Computed values

According to DFT (LDA), ordered CdSe0.8Te0.2 (I-4m2, No. 119) (remark: without LO-TO splitting) has an ω_max(Γ) of 207 cm^-1.
According to SevenNet-0 (machine-learned potential), YCo4Ni (P-6m2, No. 187) (remark: without LO-TO splitting) has an ω_max(Γ) of 277 cm^-1.
At the DFT-PBEsol level, TiCuPtAl (P4mm, No. 99) (remark: without LO-TO splitting) shows an ω_max(Γ) of 316 cm^-1.
According to DFT-r2SCAN, Hf2TiO6 (Immm, No. 71) (cell parameters taken from Hf2ZrO6) (remark: without LO-TO splitting) has an ω_max(Γ) of 645 cm^-1.
At the SevenNet-l3i5+D3(BJ) (machine-learned potential) level, TiO2-II (Pbcn, No. 60) (under uniaxial strain of -1.5% in the [001] direction) (remark: without LO-TO splitting) shows an ω_max(Γ) of 793 cm^-1. In the lab, unstrained TiO2 (rutile, P42/mnm) shows a highest zone-centre phonon of 826 cm⁻¹ (Raman-active B2g mode).
According to DFT-PBE, Cd4SSeTe2 (P3m1) (remark: without LO-TO splitting) has an ω_max(Γ) of 254 cm^-1.
At the DFT-PBEsol level, MoP (P6_3/mmc, No. 194) (+3% (0001) biaxial strain, out-of-plane dimension fixed) (remark: without LO-TO splitting) shows an ω_max(Γ) of 425 cm^-1. Experimentally, unstrained MoP (P-6m2) has a highest zone-centre phonon of 409 cm⁻¹ (single crystal, Raman at room temperature).
At the DFT-PBE level, In2GeSiO7 (Cm, No. 8) ((100)-plane biaxial strain: -0.75%) (remark: without LO-TO splitting) shows an ω_max(Γ) of 1040 cm^-1.
At the SevenNet-0 (machine-learned potential) level, Ir5Ge2Si3 (P4/mmm) (remark: without LO-TO splitting) shows an ω_max(Γ) of 409 cm^-1.
According to DFT-PBEsol, a sheet of NiO2 (remark: without LO-TO splitting) has an ω_max(Γ) of 663 cm^-1.
At the EAM (force field) level, hcp Ru (P63/mmc) (-2.4% biaxial strain in the (11-20) plane) (remark: without LO-TO splitting) shows an ω_max(Γ) of 285 cm^-1.
According to LDA+SOC, B3 TiC (remark: without LO-TO splitting) has an ω_max(Γ) of 577 cm^-1.
At the DFT-PBEsol level, ordered In0.5Sc0.5N (P-4m2, No. 115) (+1% (001) biaxial strain, out-of-plane dimension fixed) (remark: without LO-TO splitting) shows an ω_max(Γ) of 571 cm^-1.
According to SevenNet-0+D3(BJ) (machine-learned potential), cubic NaTaO3 (under uniaxial strain of -3% in the [001] direction) (remark: without LO-TO splitting) has an ω_max(Γ) of 688 cm^-1.
According to PET-OMat-S (machine-learned potential), a 2D sheet of CoCl2 (ε_biax = +2.4% in plane) (remark: without LO-TO splitting) has an ω_max(Γ) of 235 cm^-1.
At the PET-OMAD-S+D3(BJ) (machine-learned potential) level, Cd7S4Se3 (R3m) (remark: without LO-TO splitting) shows an ω_max(Γ) of 300 cm^-1.
According to AM05, ScH2F (P4/mmm) (remark: without LO-TO splitting) has an ω_max(Γ) of 1436 cm^-1.
At the PET-OMAD-S (machine-learned potential) level, ZrHf2Nb (Pmm2, No. 25) (remark: without LO-TO splitting) shows an ω_max(Γ) of 160 cm^-1.
At the DFT-PBEsol level, a 2D sheet of ordered AlSe0.5S0.5 (remark: without LO-TO splitting) shows an ω_max(Γ) of 475 cm^-1.
At the PET-OMAD-S (machine-learned potential) level, LaY3Pt4Bi4 (Cm, No. 8) (remark: without LO-TO splitting) shows an ω_max(Γ) of 174 cm^-1.
At the DFT-PBEsol level, ordered Cd0.25Zn0.75S0.75Se0.25 (Pm, No. 6) ((001)-plane biaxial strain: +1%) (remark: without LO-TO splitting) shows an ω_max(Γ) of 325 cm^-1.
At the PET-OMat-S (machine-learned potential) level, wurtzite InSb (P6_3mc, No. 186) (remark: without LO-TO splitting) shows an ω_max(Γ) of 163 cm^-1. As measured, InSb (zinc blende, F-43m) has a highest zone-centre phonon of 180 cm⁻¹ (Raman spectroscopy).
At the PET-MAD-S 1.6 (machine-learned potential) level, YGaN2 (P4/mmm) (remark: without LO-TO splitting) shows an ω_max(Γ) of 559 cm^-1.
According to PBE+U+D3(BJ)-ATM, ordered Mg0.5Zn0.5O (R-3m, No. 166) (under uniaxial strain of -0.75% in the [0001] direction) (remark: without LO-TO splitting) has an ω_max(Γ) of 541 cm^-1.
According to PET-MAD-S 1.6 (machine-learned potential), ordered Cd0.5Zn0.5Te (P3m1, No. 156) (+1.5% strain along the [11-20] axis, no transverse cell relaxation) (remark: without LO-TO splitting) has an ω_max(Γ) of 172 cm^-1.
According to Stillinger-Weber (force field), CdZnSeTe (R3m) (+0.8% biaxial strain in the (0001) plane) (remark: without LO-TO splitting) has an ω_max(Γ) of 295 cm^-1.
At the MACE-MPA-0 (machine-learned potential) level, Cs2ZrBr3I3 (R3m, No. 160) (remark: without LO-TO splitting) shows an ω_max(Γ) of 207 cm^-1.
At the SevenNet-0 (machine-learned potential) level, CsLaTiNbO6 (F-43m, No. 216) (remark: without LO-TO splitting) shows an ω_max(Γ) of 674 cm^-1.
According to MACE-MPA-0 (machine-learned potential), Hf3Nb3Si2 (R32, No. 155) (remark: without LO-TO splitting) has an ω_max(Γ) of 212 cm^-1.
At the SevenNet-l3i5 (machine-learned potential) level, Ti3Cr3Al2C4 (P-3m1, No. 164) (remark: without LO-TO splitting) shows an ω_max(Γ) of 664 cm^-1.
According to DFT-PBE, Ga2PAs (P3m1) (remark: without LO-TO splitting) has an ω_max(Γ) of 336 cm^-1.
At the MACE-MPA-0 (machine-learned potential) level, Au3In (Pm-3m) (remark: without LO-TO splitting) shows an ω_max(Γ) of 121 cm^-1.